tetragonal Ba3In2O6 [#139] by r2SCAN -> lattice constant a 4.207 Å, c 21.66 Å, calculated density 6.391 g/cm^3, nearest-neighbor distance averaged over all atoms 2.255 Å, distance from oxygen to the closest atom in its first coordination shell 2.085 Å, longest O–X distance (X = first-shell neighbor) 2.141 Å; vs measured: a = 4.192, c = 21.689 Å (diffraction)
rhombohedral Li7TaO6 [#146], (10-10) plane strained biaxially by +1%, remaining dimensions unchanged by GW (G₀W₀@r2SCAN) -> calculated Eg^dir 7.236 eV
SbS [P-3m1], -1% biaxial strain in the (0001) plane by rVV10 -> cell volume per atom 26.3 Å³ per atom
hexagonal Ba2TlPCl2 [#187], -2.25% strain applied along the [1-100] axis by rev-vdW-DF2 (remark: without LO-TO splitting) -> highest Γ-point phonon frequency 249 cm⁻¹
monoclinic Cs2BaPb2Te4 [#12], sheared by +2.4% between the [001] and [010] axes by r2SCAN -> average electron effective mass 0.30 mₑ
tetragonal Ni4IrPdGe2 [#115] by HSE06 -> formation enthalpy -0.23 eV atom⁻¹
monoclinic Ca2CPNIBr [#6] by PBEsol -> calculated band gap Eg 2.55 eV
cubic PuGa [#221] by HSE06 -> calculated band gap Eg 0.00 eV
FeF3 [Pm-3m], spins up-up-down-down by HSE06 -> largest atomic spin magnetic moment 4.157 Bohr magnetons, energy difference E − E(ferromagnetic start) -28.55 meV per Fe atom; vs measured: FeF3 (pyrochlore, Fd-3m): ordered moment 3.32 μB (for Fe, neutron diffraction)
tetragonal Cu6AlGe [#123] by PBEsol -> min. optical phonon freq. at Γ (imag. as negative) 115.5 cm⁻¹
rhombohedral Ba2ScBiO6 [#148], cell parameters taken from Pb2ScBiO6 by HSE06 -> average electron effective mass 0.53 mₑ
orthorhombic PbZn3Se2Te2 [#25], cell parameters taken from CdZn3Se2Te2 by TASK (remark: doubtful) -> average electron effective mass 0.30 mₑ
monoclinic Mg2Sn2HgTe5 [#8] by r2SCAN -> cell volume per atom 29.3 Å³ per atom
C3H2F6O4S2 [P21] by HSE06+D3 -> lattice constant a 5.333 Å, cell parameter along the b axis 9.188 Å, c 9.154 Å, calculated density 2.150 g/cm^3, nearest-neighbor distance averaged over all atoms 1.317 Å, conventional-cell β 105.2 °; vs measured: a = 5.429, b = 9.24, c = 9.298 Å (294 K, X-ray diffraction, on the paper's own axes)
triclinic C7H7ClN2O [#2] by r2SCAN+D3(BJ) -> compression modulus 15 GPa
BaSrHg2P2 [P-3m1] by PBEsol -> cell volume per atom 26.1 Å³ per atom
tetragonal Fe2TeS6 [#136], P = 15 GPa by HSEsol -> calculated band gap Eg 0.00 eV
tetragonal Pt2NiAl3 [#115] by PET-OMat-S (machine-learned potential) (remark: without LO-TO splitting) -> highest Γ-point phonon frequency 337 cm⁻¹
tetragonal Ti4CrFe3 [#123] by PBEsol -> lattice constant a 2.932 Å, c 11.83 Å, calculated density 6.712 g/cm^3, nearest-neighbor distance averaged over all atoms 2.539 Å
Ca2MgRh2 [Immm] by HSE06 -> formation enthalpy -0.49 eV atom⁻¹
tetragonal Y2BiN2 [#139] by PBEsol -> cell volume per atom 21.3 Å³ per atom
monoclinic Zr6B3N2 [#12] by MACE-MPA-0 (machine-learned potential) -> polycrystalline shear modulus in the Voigt-Reuss-Hill approximation 96.48 GPa, Hill Young's modulus EH 240.6 GPa, Hill-averaged Poisson ratio 0.247, polycrystalline P-wave velocity 6.806 km s⁻¹, polycrystalline transverse sound velocity 3.946 km s⁻¹, Debye temperature from elastic constants 531.0 K
trigonal Cd4Zn4Se7Te [#156], sheared by +4.5% between the [11-20] and [0001] axes by Stillinger-Weber (force field) -> total energy per atom referenced to zero strain 3.735 meV atom⁻¹, shear stress component 1.056 GPa
tetragonal NiIr7 [#139], cell parameters taken from NiCu7 by r2SCAN -> DOS within ~0.2 eV of EF 0.837 states/eV per atom, polycrystalline shear modulus in the Voigt-Reuss-Hill approximation 386.9 GPa, Hill Young's modulus EH 1012 GPa, elastic modulus C11 1230 GPa, elastic modulus C12 702.2 GPa, elastic modulus C13 704.8 GPa